Task: estimate the PET-MAD-S 1.6 (machine-learned potential) result for cubic ZnCd3Te4 (zinc cadmium telluride) (P-43m).
Answer: formation energy -0.58 eV/atom

Q: What does DFT-PBE give for GeSe2 (Fdd2)?
A: The formation energy is -0.27 eV/atom.
Experimentally, GeSe2 (P21/c) has a formation enthalpy of -102 kJ/mol, or -0.353 eV per atom (by combustion calorimetry in fluorine).

Q: What does MACE-MPA-0 (machine-learned potential) give for Na4Ta2NbBiO12 (I4/mmm)?
A: The formation energy is -2.32 eV/atom.

Task: estimate the LAK result for trigonal ZnCd5O6 (zinc cadmium oxide) (P31m) (remark: doubtful: it includes the strain energy of another functional's geometry).
Answer: formation energy -1.41 eV/atom

Task: estimate the PBEsol+D3(BJ) result for coesite (SiO2) (C2/c) (remark: doubtful: it includes the strain energy of another functional's geometry).
Answer: formation energy -2.84 eV/atom
In experiments on it, the formation enthalpy is -906.31 kJ/mol (coesite, 298 K).

Task: estimate the vdW-DF-cx result for monoclinic Br1 Cu1 Ga1 I3 (Cm).
Answer: formation energy -0.73 eV/atom

Q: What does DFT (LDA) give for monoclinic CrPd3Co2O6 (chromium palladium cobalt oxide) (C2/m) (remark: doubtful: it includes the strain energy of another functional's geometry)?
A: The formation energy is -1.34 eV/atom.

Task: estimate the PET-OMAD-S (machine-learned potential) result for tetragonal KAlTe2 (potassium aluminum telluride) (I4/mcm).
Answer: formation energy -0.76 eV/atom

Q: What does DFT (r2SCAN) give for tetragonal ScYN2 (scandium yttrium nitride) (P4/mmm) (remark: doubtful: it includes the strain energy of another functional's geometry)?
A: The formation energy is -1.99 eV/atom.

Q: What does PBE+D3(BJ) give for a sheet of Hf2ZrS6 (C2/m) (1 layer)?
A: The formation energy is -1.59 eV/atom.

Task: estimate the MACE-MPA-0+D3(BJ) (machine-learned potential) result for kyanite (Al2SiO5) (P-1).
Answer: formation energy -3.17 eV/atom
In the lab, it shows a formation enthalpy of -2593.7 kJ/mol (kyanite, 298 K).

Task: estimate the DFT (r2SCAN) result for rhombohedral Cd1 S1 Se1 Zn1 (R3m).
Answer: formation energy -0.80 eV/atom

Task: estimate the RPBE result for rhombohedral InAlO3 (indium aluminum oxide) (R32) (remark: doubtful: it includes the strain energy of another functional's geometry).
Answer: formation energy -1.97 eV/atom

Q: What does DFT-PBE give for tetragonal As1 O5 Ta1 (P4/nmm)?
A: The formation energy is -1.95 eV/atom.

Task: estimate the revPBE result for monoclinic BaAu2PbO4 (barium gold lead oxide) (C2/m) (remark: doubtful: it includes the strain energy of another functional's geometry).
Answer: formation energy -0.96 eV/atom

Task: estimate the DFT (r2SCAN) result for triclinic Ge1 Lu1 O7 Si1 Y1 (P1).
Answer: formation energy -3.19 eV/atom